Calculated properties

At the r2SCAN level, Ti₄CN₃ in Cmmm shows an a of 6.019 angstrom, a cell parameter along the b axis of 8.521 angstrom, a lattice parameter c of 3.005 angstrom, a crystallographic density D_x of 5.290 g/cm3 and an average distance from each atom to its closest neighbor of 2.118 angstrom.
According to r2SCAN, SrCaAsBr in R3m has an a of 4.437 angstrom, a lattice parameter c of 21.71 angstrom, a crystallographic density D_x of 3.803 g/cm3 and an average distance from each atom to its closest neighbor of 3.044 angstrom.
According to r2SCAN, phi-AgIn₂ (-3% biaxial strain in the (001) plane) (remark: doubtful: the k-mesh, or the interpolation on it, may be too coarse) has an a of 6.647 angstrom, a lattice parameter c of 5.929 angstrom, a shortest Ag nearest-neighbour distance of 2.910 angstrom, a longest Ag–neighbour distance in the first coordination sphere of 2.964 angstrom and an out-of-plane strain normal to (001) of 3.373 %. In experiments on unstrained AgIn2 (CuAl2 type, I4/mcm), a = 6.883, c = 5.615 Å.
At the r2SCAN level, Cu₃AsSe₄ in I4̄2m shows an a of 5.566 angstrom, a lattice parameter c of 11.06 angstrom, a crystallographic density D_x of 5.638 g/cm3, an average distance from each atom to its closest neighbor of 2.393 angstrom, a shortest Cu nearest-neighbour distance of 2.380 angstrom and a longest Cu–neighbour distance in the first coordination sphere of 2.404 angstrom. In the lab, it shows a = 5.57, c = 10.957 Å (298 K) and a density of 5.61 g/cm³.
According to HSE06+D3, the calcium indium sulfide Ca₂In₂S₅ in P3̄m1 (-1.6% biaxial strain in the (0001) plane) has an a of 3.951 angstrom, a lattice parameter c of 16.47 angstrom, a crystallographic density D_x of 3.506 g/cm3, an average distance from each atom to its closest neighbor of 2.533 angstrom, a shortest In nearest-neighbour distance of 2.356 angstrom and a longest In–neighbour distance in the first coordination sphere of 2.520 angstrom.
At the HSE06 level, the sodium calcium lutetium hydride NaCaLuH₆ in P6̄ shows an a of 5.768 angstrom, a lattice parameter c of 3.401 angstrom, a crystallographic density D_x of 4.136 g/cm3, an average distance from each atom to its closest neighbor of 2.193 angstrom, a shortest Na nearest-neighbour distance of 2.226 angstrom and a longest Na–neighbour distance in the first coordination sphere of 2.226 angstrom.
At the r²SCAN+rVV10 level, W₂CrSe₄Te₂ in P3m1 (remark: not the ground state; doubtful) shows an a of 3.347 angstrom, a lattice parameter c of 20.75 angstrom, a crystallographic density D_x of 8.176 g/cm3 and an average distance from each atom to its closest neighbor of 2.557 angstrom.
According to r2SCAN, the palladium sulfide Pd₄S in P4̄2₁c (+2% uniaxial strain along [110]) has an a of 5.185 angstrom, a lattice parameter c of 5.570 angstrom, a crystallographic density D_x of 10.15 g/cm3, an average distance from each atom to its closest neighbor of 2.356 angstrom, a shortest Pd nearest-neighbour distance of 2.340 angstrom and a longest Pd–neighbour distance in the first coordination sphere of 2.490 angstrom. Measurements on unstrained Pd4S (P-421c) find a density of 10.27 g/cm³ (single crystal, 298 K). Measurements on unstrained Pd4S (tetragonal, Pd4Se type, P-421c) find a = 5.115, c = 5.59 Å.
At the r2SCAN level, the Sr-Ni-Au-Zn compound SrNiAuZn in R3m shows an a of 4.325 angstrom, a lattice parameter c of 15.91 angstrom, a crystallographic density D_x of 7.896 g/cm3 and an average distance from each atom to its closest neighbor of 2.650 angstrom.
At the r2SCAN level, the gallium aluminum nitride GaAl₃N₄ in R3̄m (-1% biaxial strain in the (0001) plane) shows an a of 2.858 angstrom, a lattice parameter c of 28.37 angstrom, a crystallographic density D_x of 5.131 g/cm3, an average distance from each atom to its closest neighbor of 2.021 angstrom, a shortest N nearest-neighbour distance of 2.009 angstrom and a longest N–neighbour distance in the first coordination sphere of 2.072 angstrom.
At the r2SCAN level, the gallium aluminum phosphide GaAlP₂ in C2/m (at 0.5 GPa) shows an a of 13.07 angstrom, a cell parameter along the b axis of 3.845 angstrom, a lattice parameter c of 6.657 angstrom, a crystallographic density D_x of 3.197 g/cm3, an average distance from each atom to its closest neighbor of 2.296 angstrom and a shortest Ga nearest-neighbour distance of 2.384 angstrom.
At the r2SCAN level, the silver tin antimonide Ag₄SnSb in P4/mmm shows an a of 3.783 angstrom, a lattice parameter c of 8.544 angstrom, a crystallographic density D_x of 9.126 g/cm3, an average distance from each atom to its closest neighbor of 2.837 angstrom, a shortest Sn nearest-neighbour distance of 2.829 angstrom and a longest Sn–neighbour distance in the first coordination sphere of 3.029 angstrom.
At the r2SCAN level, the sodium lithium bismuth iodide NaLi₂BiI₆ in R3 (+3% biaxial strain in the (0001) plane) shows an a of 7.920 angstrom, a lattice parameter c of 20.68 angstrom, a crystallographic density D_x of 4.468 g/cm3, an average distance from each atom to its closest neighbor of 3.040 angstrom, a shortest I nearest-neighbour distance of 2.975 angstrom and a longest I–neighbour distance in the first coordination sphere of 3.309 angstrom.
At the r2SCAN level, In₅P₄Sb in I4̄m2 (-2% biaxial strain in the (001) plane) shows an a of 4.186 angstrom, a lattice parameter c of 30.77 angstrom, a crystallographic density D_x of 5.050 g/cm3, an average distance from each atom to its closest neighbor of 2.580 angstrom, a shortest Sb nearest-neighbour distance of 2.756 angstrom and a longest Sb–neighbour distance in the first coordination sphere of 2.756 angstrom.
According to HSE06, cubic CaZrF₆ has an a of 8.547 angstrom, a crystallographic density D_x of 2.610 g/cm3 and an average distance from each atom to its closest neighbor of 2.041 angstrom. When it is measured, a = 8.463 Å (295 K, laboratory powder X-ray diffraction).
At the r2SCAN level, the cesium sodium indium hydride Cs₂NaInH₆ in Fm3̄m shows an a of 8.854 angstrom, a crystallographic density D_x of 3.920 g/cm3, an average distance from each atom to its closest neighbor of 2.256 angstrom, a shortest In nearest-neighbour distance of 1.975 angstrom and a longest In–neighbour distance in the first coordination sphere of 1.975 angstrom.
According to HSE06, Sr2SnO4 in Cmce (at 10 GPa) has an a of 5.564 angstrom, a cell parameter along the b axis of 12.24 angstrom, a lattice parameter c of 5.679 angstrom, a crystallographic density D_x of 6.145 g/cm3, an average distance from each atom to its closest neighbor of 2.103 angstrom and a shortest O nearest-neighbour distance of 2.000 angstrom.
At the HSE06+D3 level, Kr in P6₃/mmc shows an a of 4.291 angstrom, a lattice parameter c of 6.993 angstrom, a crystallographic density D_x of 2.495 g/cm3, an average distance from each atom to its closest neighbor of 4.285 angstrom, a shortest Kr nearest-neighbour distance of 4.285 angstrom and a longest Kr–neighbour distance in the first coordination sphere of 4.291 angstrom. Measurements on Kr (P63/mmc) find a = 4 Å (film, 26 K). Measurements on Kr (fcc, Fm-3m) find a density of 3.07 g/cm³.
At the r2SCAN level, CaAuP in P63/mmc shows an a of 4.261 angstrom, a lattice parameter c of 7.949 angstrom, a crystallographic density D_x of 7.123 g/cm3 and an average distance from each atom to its closest neighbor of 2.694 angstrom. In the lab, CaAuP (P63/mmc) shows a = 4.245, c = 7.87 Å (diffraction).
According to r²SCAN+D3(BJ), SiS₂F₅ in C2/m (remark: doubtful) has an a of 12.35 angstrom and a lattice parameter c of 5.425 angstrom.
According to r2SCAN, the Co-Ni compound CoNi₅ in P4/mmm (-1.6% uniaxial strain along [110]) has an a of 2.443 angstrom, a lattice parameter c of 10.57 angstrom, a crystallographic density D_x of 9.276 g/cm3, an average distance from each atom to its closest neighbor of 2.442 angstrom, a shortest Ni nearest-neighbour distance of 2.441 angstrom and a longest Ni–neighbour distance in the first coordination sphere of 2.489 angstrom.
According to r2SCAN, the Ir-Pt-Al compound IrPtAl₂ in Cmmm has an a of 5.718 angstrom, a cell parameter along the b axis of 6.734 angstrom, a lattice parameter c of 2.893 angstrom, a crystallographic density D_x of 13.16 g/cm3 and an average distance from each atom to its closest neighbor of 2.640 angstrom.
At the HSE06 level, the beryllium zinc selenide BeZn₃Se₄ in I4̄2m shows an a of 5.565 angstrom, a lattice parameter c of 11.09 angstrom, a crystallographic density D_x of 5.039 g/cm3 and an average distance from each atom to its closest neighbor of 2.331 angstrom.
According to r2SCAN, the gallium aluminum phosphide Ga₂Al₃P₅ in R3m (at 1 GPa) has an a of 3.853 angstrom, a lattice parameter c of 47.18 angstrom, a crystallographic density D_x of 3.082 g/cm3, an average distance from each atom to its closest neighbor of 2.358 angstrom, a shortest Ga nearest-neighbour distance of 2.351 angstrom and a longest Ga–neighbour distance in the first coordination sphere of 2.359 angstrom.